First-principles data

compound  space group  system  method  remark  result  expt.
barium zinc germanide (BaZnGe)  P6_3/mmc  under biaxial strain of +0.8% in the (0001) plane  DFT (r2SCAN)  -  mean density of states in a window of roughly ±0.2 eV centred on EF 0.170 states/eV per atom; E_strain 0.963 meV atom⁻¹; average of the two in-plane principal stresses (tension taken as positive) 0.759 GPa  -
intermetallic SrYIr4  F-43m  -  PET-OMat-S (machine-learned potential)  -  Hill-averaged shear modulus GH 57.66 GPa; Hill-averaged Young's modulus 155.2 GPa; stiffness matrix element C11 231.1 GPa; stiffness matrix element C12 136.5 GPa; stiffness matrix element C44 65.82 GPa; Hill-averaged Poisson ratio 0.346  -
Mg6Hf2ZrIn3  C2/m  at 2 GPa  DFT (r2SCAN)  without LO-TO splitting  highest phonon wavenumber at q = 0 (without LO–TO splitting) 303 cm^-1  -
Lu4InGaN6  P2/m  -  PET-OMat-S (machine-learned potential)  -  Hill-averaged shear modulus GH 83.95 GPa; Hill-averaged Young's modulus 216.7 GPa; Hill-averaged Poisson ratio 0.290; polycrystalline P-wave velocity 5.201 km/s; shear sound speed (polycrystalline) 2.827 km/s; elastic Debye temperature θD 401.8 K  -
zirconium tin oxide (ZrSnO4)  I-4m2  under biaxial strain of +0.8% in the (001) plane  PET-OMat-S (machine-learned potential)  without LO-TO splitting  highest phonon wavenumber at q = 0 (without LO–TO splitting) 655 cm^-1  -
Mg2SnS3O  Cm  +5.4% shear strain between [001] and [010]  PET-OMAD-S (machine-learned potential)  -  lowest q = 0 optical phonon frequency ν_opt (minus sign if imaginary) 73.97 cm^-1  -
InGe2NbO8  I-4m2  -  DFT (LDA)  doubtful  hole eff. mass (directional harmonic avg.) 2.711 m_e  -
coloradoite (mercuric telluride)  -  under biaxial strain of -2.4% in the (001) plane  Stillinger-Weber (force field)  without LO-TO splitting  highest phonon wavenumber at q = 0 (without LO–TO splitting) 174 cm^-1  HgTe (zinc blende, F-43m): highest zone-centre phonon = 116 cm⁻¹ (film, 1.5 K, resonant Raman scattering)